r2SCAN run on BaZnPF [P4/nmm, #129] finished: volume = 20 Å³/atom; vs experiment: volume 20.42 Å³/atom (293 K, diffraction)
r2SCAN run on ScOs3B4 [Cmcm, #63] finished: net magnetic moment = 0.0 μB/atom
PBE run on HfAuIn [F-43m, #216] finished: net magnetic moment = 0.0 μB/atom
r2SCAN run on CuCrO(AsO4) [C2/c, #15] finished: largest atomic moment = 2.42 μB, magnetisation = 0.25 T, lead of parallel spins over the best other order = -27 meV per magnetic atom
vdW-DF-cx run on BaMg4SnAs2 [R-3m, #166] finished: volume = 26 Å³/atom
r2SCAN run on Pd2Sn4Bi3 [R-3m, #166] finished: shear modulus = 16 GPa, Young's modulus = 43 GPa
r2SCAN run on BaMn(BO3)2 [R-3, #148] finished: formation energy = -2.6 eV/atom
HSEsol run on RbTlTe2 [I4/mcm, #140] finished: computed least direct gap = 1.30 eV, computed band gap with spin-orbit coupling = 0.63 eV, density = 6.28 g/cm³, energy above competing phases = -7 meV/atom
HSE06 run on Ba2Sr2Cu3FeO8 [P-4m2, #115] finished: computed least direct gap = 2.88 eV
r2SCAN run on LiCaCoF6 [P-31c, #163], element: Li finished: mean binding energy of the Li = 5.09 eV per atom, mean voltage for removing all the Li = 5.09 V, swelling with the Li, against the emptied crystal = -2.8 %, energy above rivals with all the Li removed = 26 meV per atom, specific energy as a cathode for Li = 620 Wh/kg
r2SCAN+rVV10 run on CsSrBi [P4/nmm] finished: density = 4.84 g/cm³, cohesive energy = 2.66 eV/atom
PBE run on NaZrSiN3 [Cmcm, #63] finished: formation energy = -0.9 eV/atom
PBE run on Tl2TeCl6 [Fm-3m, #225] finished: density = 4.43 g/cm³, energy above competing phases = 16 meV/atom, cohesive energy = 2.53 eV/atom
PBE run on SmTl [Pm-3m] (remark: 4f moments left out) finished: net magnetic moment = 0.0 μB/atom
r2SCAN+D4 run on SbSCl [Pm] finished: net magnetic moment = 0.0 μB/atom
r2SCAN+U run on Fr3NiCl5 [P2_1/m, #11] finished: volume = 33 Å³/atom
r2SCAN run on RaBa2FeO5 [I4/mcm] finished: largest atomic moment = 2.82 μB, magnetisation = 0.00 T, lead of parallel spins over the best other order = -4 meV per magnetic atom
HSE06 run on Cs2Be2O3 [I2_13, #199] finished: computed least direct gap = 4.48 eV, density = 4.23 g/cm³, energy above competing phases = 95 meV/atom
r2SCAN run on Fe2AlSi [Fm-3m, #225] finished: volume = 11 Å³/atom
r2SCAN+U run on CaFeGe2O6 [C2/c, #15] finished: formation energy = -2.2 eV/atom
r2SCAN+rVV10 run on EuCN2 [Pnma, #62] finished: net magnetic moment = 1.8 μB/atom
r2SCAN+rVV10 run on CsKI3 [I4/mmm, #139] finished: volume = 49 Å³/atom
r2SCAN+rVV10 run on AgHgI3 [Cc, #9], non-spin-polarized finished: bulk modulus = 13 GPa
r2SCAN run on Ag2ZrF8 [C2/m, #12] finished: largest atomic moment = 0.54 μB, magnetisation = 0.00 T, lead of parallel spins over the best other order = -11.5 meV per magnetic atom